Simulation summary

compound & space group & system & measured & theory & remark & result \\
\hline
Se4 Sn1 Ta2 & Imm2 & +2.4% biaxial strain in the (100) plane & - & DFT-r2SCAN & - & near-Fermi-level density of states (DOS, window half-width ≈ 0.2 eV) 0.363 states/eV per atom; strain energy per atom 8.173 meV per atom; average in-plane normal stress (+ tensile, − compressive) 2.264 GPa \\
Ir5 Ni1 & Amm2 & at 2 GPa & - & LAK & - & near-Fermi-level density of states (DOS, window half-width ≈ 0.2 eV) 1.272 states/eV per atom \\
LaMnGe & P4/nmm & -1% uniaxial strain along [001] & unstrained LaMnGe (P4/nmm): ordered moment = 2.41 μB (for Mn, 280 K, neutron powder diffraction) & DFT (LDA) & - & near-Fermi-level density of states (DOS, window half-width ≈ 0.2 eV) 1.115 states/eV per atom; DOS spin polarization near E_F -48.09 %; highest spin moment of any atom 1.458 Bohr magnetons; magnetocrystalline anisotropy energy (MAE, easy axis positive) 0.181 meV per atom; magnetocrystalline anisotropy constant K (K > 0 for an easy axis) 1.481 MJ/m³; orbital moment of the most magnetic element 0.021 Bohr magnetons \\
Ca1 N1 Ta3 & Cmcm & - & - & SOGGA11 & - & near-Fermi-level density of states (DOS, window half-width ≈ 0.2 eV) 0.562 states/eV per atom \\
Co1 Pd2 Zn1 & P4mm & - & - & DFT-HSE06 & - & near-Fermi-level density of states (DOS, window half-width ≈ 0.2 eV) 0.329 states/eV per atom; DOS spin polarization near E_F -27.59 %; highest spin moment of any atom 2.408 Bohr magnetons \\
CaCuAsF & P4/nmm & +0.5% uniaxial strain along [100] & - & DFT-HSE06 & - & near-Fermi-level density of states (DOS, window half-width ≈ 0.2 eV) 0.180 states/eV per atom; strain energy per atom 0.108 meV per atom; longitudinal stress in uniaxial tension (+) or compression (−) 0.282 GPa \\
Cu2 Pb3 S1 Se4 & R3m & - & - & DFT-r2SCAN & - & near-Fermi-level density of states (DOS, window half-width ≈ 0.2 eV) 0.448 states/eV per atom \\
Zr2WTi2C5 & R3m & +2% uniaxial strain along [0001] & - & DFT-r2SCAN & - & near-Fermi-level density of states (DOS, window half-width ≈ 0.2 eV) 0.203 states/eV per atom; strain energy per atom 6.142 meV per atom; longitudinal stress in uniaxial tension (+) or compression (−) 8.752 GPa \\
Ag3 Ba2 Li1 Sn4 & P4̄m2 & - & - & MS-PBEl & - & near-Fermi-level density of states (DOS, window half-width ≈ 0.2 eV) 0.532 states/eV per atom \\
fcc elemental iron & - & -1.5% uniaxial strain along [110] & unstrained Fe (fcc, Fm-3m): ordered moment = 0.7 μB (for Fe, metastable fcc phase) & DFT-HSE06 & - & near-Fermi-level density of states (DOS, window half-width ≈ 0.2 eV) 0.480 states/eV per atom; DOS spin polarization near E_F -56.25 %; highest spin moment of any atom 2.996 Bohr magnetons \\
Rh & Fm-3m & - & - & HISS & - & near-Fermi-level density of states (DOS, window half-width ≈ 0.2 eV) 0.732 states/eV per atom; ⟨v_F⟩ 9.010 10⁵ m/s \\
Co7 Ti3 & C2/m & at 5 GPa & - & r²SCAN-L & - & near-Fermi-level density of states (DOS, window half-width ≈ 0.2 eV) 0.967 states/eV per atom \\
Al1 Co2 Cu1 & P4/mmm & on the lattice of Ru2CuAl & - & DFT-PBEsol & - & near-Fermi-level density of states (DOS, window half-width ≈ 0.2 eV) 1.034 states/eV per atom; ⟨v_F⟩ 2.039 10⁵ m/s; DOS spin polarization near E_F -50.87 %; Voigt–Reuss–Hill shear modulus 41.72 GPa; Young's modulus E in the Hill approximation 107.4 GPa; C11 194.8 GPa \\
B2 CoGa & Pm3̄m & -0.75% biaxial strain in the (111) plane & - & AM05 & - & near-Fermi-level density of states (DOS, window half-width ≈ 0.2 eV) 0.688 states/eV per atom; ⟨v_F⟩ 2.702 10⁵ m/s; strain energy per atom 1.648 meV per atom; average in-plane normal stress (+ tensile, − compressive) -3.147 GPa \\
Co5 Cr2 Ni1 & I4/mmm & - & - & DFT-PBEsol & doubtful & near-Fermi-level density of states (DOS, window half-width ≈ 0.2 eV) 0.981 states/eV per atom; DOS spin polarization near E_F -64.93 %; highest spin moment of any atom 1.552 Bohr magnetons \\
Co1 Ga5 Y1 & P4/mmm & - & - & DFT-HSE06 & - & near-Fermi-level density of states (DOS, window half-width ≈ 0.2 eV) 0.200 states/eV per atom \\
Ba3 Mg4 Na1 & P4/mmm & - & - & r²SCAN+D3(BJ) & - & near-Fermi-level density of states (DOS, window half-width ≈ 0.2 eV) 0.851 states/eV per atom \\
beta-wolfram & - & -2% uniaxial strain along [111] & - & AM05 & doubtful: the average over energy may be far from the value at the Fermi level itself, and can even change the other way & near-Fermi-level density of states (DOS, window half-width ≈ 0.2 eV) 0.364 states/eV per atom \\
Pd5 Ti3 & P4/mmm & - & - & DFT-r2SCAN & - & near-Fermi-level density of states (DOS, window half-width ≈ 0.2 eV) 0.618 states/eV per atom; Voigt–Reuss–Hill shear modulus 47.80 GPa; Young's modulus E in the Hill approximation 131.6 GPa; C11 210.1 GPa; C12 186.4 GPa; C13 133.2 GPa \\
MnReB8 & P2/m & - & - & HSEsol & - & near-Fermi-level density of states (DOS, window half-width ≈ 0.2 eV) 0.149 states/eV per atom; DOS spin polarization near E_F 8.62 %; highest spin moment of any atom 0.989 Bohr magnetons \\
Nb1 Te4 Ti2 & C2/m & +2.25% biaxial strain in the (001) plane & - & DFT-PBEsol & - & near-Fermi-level density of states (DOS, window half-width ≈ 0.2 eV) 0.852 states/eV per atom; DOS spin polarization near E_F 3.66 %; highest spin moment of any atom 0.367 Bohr magnetons; strain energy per atom 8.755 meV per atom; average in-plane normal stress (+ tensile, − compressive) 2.889 GPa \\
MnCr2SiSe6 & R3 & +2% biaxial strain in the (0001) plane & - & DFT (LDA) & - & near-Fermi-level density of states (DOS, window half-width ≈ 0.2 eV) 0.303 states/eV per atom; DOS spin polarization near E_F 32.56 %; highest spin moment of any atom 4.236 Bohr magnetons \\
Cu1 In5 Yb1 & P4/mmm & - & - & DFT-PBEsol & doubtful & near-Fermi-level density of states (DOS, window half-width ≈ 0.2 eV) 0.371 states/eV per atom \\
Co7 Ge1 & Fm3̄m & - & - & SCAN+rVV10 & - & near-Fermi-level density of states (DOS, window half-width ≈ 0.2 eV) 0.484 states/eV per atom; DOS spin polarization near E_F -16.44 %; highest spin moment of any atom 1.655 Bohr magnetons \\